First-principles data

Calculations on a sheet of ZrPtS2Te2 in Pm (2 layers) with rev-vdW-DF2 yield a density of states within about 0.2 eV of the Fermi level of 0.268 states/eV per atom.

Calculations on a film, in (110) orientation, of PdAl (around 9 angstroms thick, outermost aluminum swapped out for magnesium) with GGA-PBEsol yield a work function of 4.13 eV.

With LDA, we obtain for Cu₃In₂AlO₆ (100) in C2/m, No. 12 (t_film = 7.1 Å) an electron affinity of 5.91 eV.

Calculations on ordered Cd₀.₂Zn₀.₈S in R3m, No. 160 with LDA (remark: doubtful: it includes the strain energy of another functional's geometry) yield a formation energy of -0.78 eV/atom.

With r²SCAN, we obtain for HfNbC₂ (110) in P4/mmm, No. 123 (t_film = 6.8 Å) a mean distance to the nearest neighbour of 2.218 Å, a distance between the film's outermost nuclei of 4.602 Å and a shortest distance between two atoms of 2.101 Å.

Calculations on GaAl₂PAs₂ (11-20) in P3m1, No. 156 (t_film = 4.0 Å) with PBE+D3(BJ) yield an electron affinity of 3.71 eV.

With r2SCAN+D3(BJ), we obtain for a nanosheet of rhombohedral Sb₂Se₃ (2 monolayers) an electron affinity of 4.84 eV. In experiments on Sb2Se3 (Pnma), the electron affinity is 4.15 eV.

With GGA-PBE, we obtain for the (100) surface of Ni2MnGa in I4/mmm (5.7 Å film) a magnetic moment of 1.09 μB/atom.

With GGA-PBEsol, we obtain for SnPN₃ in Amm2, No. 38 a theoretical band gap of 1.37 eV.

With LDA, we obtain for CoCu (10-10) in P-3m1, No. 164 (t_film = 6.4 Å) a magnetic moment of 0.82 μB/atom.

Calculations on a neutral O interstitial in MgCaO₂ in R-3m, No. 166 (28-site supercell) with PBEsol0 yield a theoretical widest gap near the Fermi level of 6.721 eV and a theoretical gap between filled and empty levels of 6.721 eV.

With LDA, we obtain for a film, in (100) orientation, of HfWNi₄ (film thickness ca. 8 Å, Miller indices {001} referred to the underlying tetragonal lattice) a work function of 4.61 eV.

With vdW-DF-C09, we obtain for ZnFe₁₅ in Pm-3m, No. 221 a density of states within about 0.4 eV of the Fermi level of 0.993 states/eV per atom, a spin polarisation near the Fermi level of 6.23 % and a largest spin moment on one atom of 2.313 μB.

With PBE+D3, we obtain for ilmenite-type ZnSnO₃ (0001) in R-3, No. 148 (t_film = 4.7 Å) an ionization potential of 6.55 eV.

With PET-MAD-S 1.6 (machine-learned potential), we obtain for WSnS₂Te₂ (110) in Imm2, No. 44 (t_film = 16.1 Å) a surface energy of 0.32 J/m2.

Calculations on NaGaSiGeO₆ in C2, No. 5 with GGA-PBEsol (remark: doubtful) yield a hole mass (harmonic mean over directions) of 3.422 m_e.

Calculations on Se in C2 with LDA yield a volume of 23.1 Å³/atom. When Se (P21/c) is measured, the volume is 29.25 Å³/atom (150 K, diffraction).

With GGA-PBEsol, we obtain for neutral H at an interstitial site in Sr₂Zr₇O₁₆ in R-3, No. 148 (25-site supercell) a theoretical widest gap near the Fermi level of 3.090 eV and a theoretical gap between filled and empty levels of 0.215 eV.

Calculations on Sb substituting for Zr (site 1 of 2) in HfZr3O8 in Pmm2 (1 in 6) with GGA-PBE yield a theoretical widest gap near the Fermi level of 1.880 eV and a theoretical gap between filled and empty levels of 0.000 eV.

Calculations on NiCu in Pm-3m with MACE-MPA-0 (machine-learned potential) yield a volume of 11.5 Å³/atom.

With PW91, we obtain for a neutral Si antisite on the Ge site in ordered V₃Ge₀.₅Si₀.₅ in Pm-3, No. 200 (32-atom cell, μi = μi(pure element)) (remark: doubtful: it includes the strain energy of another functional's geometry) a formation energy of -0.49 eV.

With r2SCAN+rVV10, we obtain for a nanosheet of WSeTe in R3m, No. 160 (2 monolayers) (remark: doubtful) an electron affinity of 4.68 eV.

Calculations on a vanadium-for-W substitution in Li₂ZrWO₆ in R3, No. 146 (1 in every 4 substituted) with GGA-PBEsol yield a lattice constant a of 5.150 Å, a lattice constant c of 13.84 Å, a mean distance from the doped site to its 6 nearest neighbours of 1.895 Å and a change in volume per atom of -0.756 %.

With GGA-PBEsol, we obtain for the (11-20) surface of RuPdSi4 in R-3m (8.0 Å film) (remark: doubtful: the cells may differ in a second way, such as a distortion that only some of them made, so their differences needn't come from the stated change) a work function of 4.84 eV.